Simulation summary

compound & symmetry & case & theory & remark & result & measured \\
\hline
ordered PbZr$_{0.5}$Ti$_{0.5}$O$_3$ & P4mm & -0.75% axial strain in the [100] direction & GGA-PBEsol & - & c-axis length 8.463 angstrom; calculated density 8.065 g cm⁻³; average nearest-neighbor distance 2.058 angstrom; shortest bond length from Zr to its first coordination sphere 1.955 angstrom; d$_{max}$ from Zr to its first coordination shell 2.052 angstrom; ⟨ε$_⊥$⟩ 0.333 % & - \\
hexagonal Si$_2$V & - & -1.6% axial strain in the [11$\bar{2}$0] direction & r²SCAN & - & c-axis length 6.337 angstrom; calculated density 4.797 g cm⁻³; average nearest-neighbor distance 2.471 angstrom; shortest bond length from Si to its first coordination sphere 2.462 angstrom; d$_{max}$ from Si to its first coordination shell 2.659 angstrom; ⟨ε$_⊥$⟩ 0.218 % & unstrained Si2V (hexagonal, CrSi2 type, P6222): a = 4.562, c = 6.359 Å; unstrained Si2V (hexagonal, P6222): density = 4.7 g/cm³ \\
ordered CuIn$_{0.5}$Al$_{0.5}$Se$_2$ & I$\bar{4}$ & -3% axial strain in the [100] direction & GGA-PBEsol & - & c-axis length 11.46 angstrom; calculated density 5.386 g cm⁻³; average nearest-neighbor distance 2.419 angstrom; shortest bond length from Se to its first coordination sphere 2.387 angstrom; d$_{max}$ from Se to its first coordination shell 2.601 angstrom; ⟨ε$_⊥$⟩ 1.195 % & - \\
CdIMnP & Cm & +2% biaxial strain parallel to (001) & GGA-PBEsol & doubtful & c-axis length 7.864 angstrom; shortest bond length from P to its first coordination sphere 2.339 angstrom; perpendicular strain ε$_⊥$ along the (001) normal -1.001 % & - \\
HfO$_3$Sn & R$\bar{3}$ & - & r2SCAN+rVV10 & doubtful: two programs disagree under rev-vdW-DF2 & c-axis length 20.29 angstrom & - \\
ordered In$_{0.5}$Ga$_{0.5}$AlO$_3$ & R3 & -2% biaxial strain parallel to (10$\bar{1}$0) & GGA-PBE & - & c-axis length 13.31 angstrom; calculated density 5.622 g cm⁻³; average nearest-neighbor distance 1.919 angstrom; shortest bond length from O to its first coordination sphere 1.870 angstrom; d$_{max}$ from O to its first coordination shell 2.326 angstrom; perpendicular strain ε$_⊥$ along the (10$\bar{1}$0) normal 1.588 % & - \\
stannite Cu2MnSnS4 & I-42m & -1.5% uniaxial strain along [100] & GGA-PBE & - & c-axis length 10.96 angstrom; calculated density 4.306 g cm⁻³; average nearest-neighbor distance 2.348 angstrom; shortest bond length from Sn to its first coordination sphere 2.479 angstrom; d$_{max}$ from Sn to its first coordination shell 2.479 angstrom & unstrained Cu2MnSnS4 (I-42m): a = 5.548, c = 10.844 Å (single crystal, 293 K, single-crystal X-ray diffraction); unstrained Cu2MnSnS4 (tetragonal, I-42m): density = 4.343 g/cm³ (X-ray density) \\
B$_2$CoFe & I$\bar{4}$m2 & +1% axial strain in the [100] direction & GGA-PBEsol & - & c-axis length 14.54 angstrom; calculated density 7.319 g cm⁻³; average nearest-neighbor distance 1.942 angstrom; shortest bond length from B to its first coordination sphere 1.792 angstrom; d$_{max}$ from B to its first coordination shell 1.804 angstrom; ⟨ε$_⊥$⟩ -0.307 % & - \\
HfO$_2$ & P4$_2$/nmc & -0.8% axial strain in the [100] direction & r²SCAN & - & c-axis length 5.207 angstrom; calculated density 10.53 g cm⁻³; average nearest-neighbor distance 2.056 angstrom; shortest bond length from O to its first coordination sphere 2.052 angstrom; d$_{max}$ from O to its first coordination shell 2.063 angstrom; ⟨ε$_⊥$⟩ 0.285 % & unstrained HfO2 (phase not stated): density = 10.2 g/cm³ \\
Cd$_3$Ga$_2$Pt$_3$ & Pmm2 & -0.8% axial strain in the [001] direction & GGA-PBE & doubtful & c-axis length 4.826 angstrom & - \\
ordered Ta$_{1.5}$Nb$_{1.5}$VN$_4$ & P3m1 & -2% axial strain in the [11$\bar{2}$0] direction & r²SCAN & - & c-axis length 22.63 angstrom; calculated density 10.54 g cm⁻³; average nearest-neighbor distance 2.165 angstrom; shortest bond length from Nb to its first coordination sphere 2.200 angstrom; d$_{max}$ from Nb to its first coordination shell 2.230 angstrom; ⟨ε$_⊥$⟩ 0.403 % & - \\
Au$_5$Sb & R32 & +1.6% biaxial strain parallel to (0001) & GGA-PBEsol & doubtful & c-axis length 13.73 angstrom & - \\